According to rev-vdW-DF2, PbGeO2 [Cm, No. 8] (lattice parameters set to SnGeO2 values) has a mean distance to the nearest neighbour of 2.109 Å and a mean distance from the Pb site to its 4 nearest neighbours of 2.375 Å.

At the PBE0@PBE level, perovskite caesium cadmium fluoride (uniaxial strain ε = -1% along [110]) shows a computed band gap of 6.2 eV.

According to PBEsol, Sn2GeSi [R3m, No. 160] (pressure: 1.5 GPa) has a change in volume of -2.469 %.

In the lab, SiO2 (P3221) shows a formation enthalpy of -910.94 kJ/mol, or -3.1471 eV/atom (alpha quartz). At the LDA level, α-quartz silicon(IV) oxide [P3_221, No. 154] (remark: doubtful: it includes the strain energy of another functional's geometry) shows a formation energy of -3.1 eV/atom.

At the PET-OMat-S (machine-learned potential) level, Bi2Ba2LiNa [P-62m, No. 189] (remark: without LO-TO splitting) shows a highest zone-center phonon frequency of 249 cm-1.

According to r2SCAN, B1 baria has a volume of 22 Å³/atom.

At the rSCAN level, NbTa2P3 [P-3m1, No. 164] shows a density of states within about 0.2 eV of the Fermi level of 0.583 states/eV per atom.

According to PBE, orthorhombic perovskite barium metatitanate (-0.8% equibiaxial strain in (001)) has an energy relative to the unstrained cell of 1.669 meV/atom and a mean in-plane stress, positive in tension of -2.519 GPa.

According to PBE+U, Mn2BiK3O6 [Fddd, No. 70] has a largest spin moment on one atom of 4.610 μB.

According to MACE-MPA-0 (machine-learned potential), lithium orthogermanate [P-1, No. 2] has a lowest optical phonon at the zone centre (negative if imaginary) of 98.64 cm⁻¹.

Measurements on CdTe (F-43m) find a formation enthalpy of -24.3 kcal/mol (298 K). At the PET-OMat-S (machine-learned potential) level, wurtzite CdTe [P63mc] (remark: doubtful: it includes the strain energy of another functional's geometry) shows a formation energy of -0.5 eV/atom.

According to PET-OMat-S (machine-learned potential), Mg3CdZn2Se6 [P3m1] has a volume of 26 Å³/atom.

At the r2SCAN level, Ni3Ru3P4 [Pmm2, No. 25] shows a density of states within about 0.2 eV of the Fermi level of 0.374 states/eV per atom, a spin polarisation near the Fermi level of -17.72 % and a largest spin moment on one atom of 0.339 μB.

When HgS (P3121) is measured, the volume is 23.55 Å³/atom (diffraction). According to PET-OMAD-S (machine-learned potential), HgS [P3121] has a volume of 20 Å³/atom.

At the r2SCAN+D3(BJ) level, MoWS3Se [Cm, No. 8] (strained +4.5% in shear between [001] and [010]) shows an energy relative to the unstrained cell of 10.29 meV/atom and a shear stress of 3.930 GPa.

At the PW91 level, Cd2STe [Cm] shows a hole mass (harmonic mean over directions) of 0.173 m_e.

At the PBEsol level, ThSbTe [P4/nmm, No. 129] shows a volume of 29 Å³/atom.

According to rigid-ion Morse (force field), SnSiO4 [Cmmm] (+1.5% biaxial strain in the (010) plane, other dimensions held) has an energy relative to the unstrained cell of 9.786 meV/atom and a mean in-plane stress, positive in tension of 9.987 GPa.

According to PET-MAD-S 1.6 (machine-learned potential), In3Ga2P5 [I-4m2] (-2.4% uniaxial strain along [100]) has an energy relative to the unstrained cell of 4.461 meV/atom and a uniaxial stress, positive in tension of -2.565 GPa.

At the PBEsol level, TaZrSi2 [P4/mmm, No. 123] shows a volume of 18 Å³/atom.

At the PBEsol level, Pt6Pd2GeSi7 [Pm, No. 6] shows a volume of 15 Å³/atom.

According to PBEsol, Pb4S3Se [Pmmm, No. 47] (-3.6% equibiaxial strain in (001)) has a computed band gap of 0.0 eV.

According to LAK, Mo3WN4 [Pmm2, No. 25] (remark: doubtful: it includes the strain energy of another functional's geometry) has an energy relative to the Fmm2 order of -2.300 meV/atom.

According to PBEsol, a free-standing 2D crystal of HfSnS2Se2 (lattice parameters set to SnGeS2Se2 values) has a mean distance to the nearest neighbour of 2.551 Å, a height between the outermost atoms of 3.173 Å and a mean distance from the Hf site to its 6 nearest neighbours of 2.590 Å.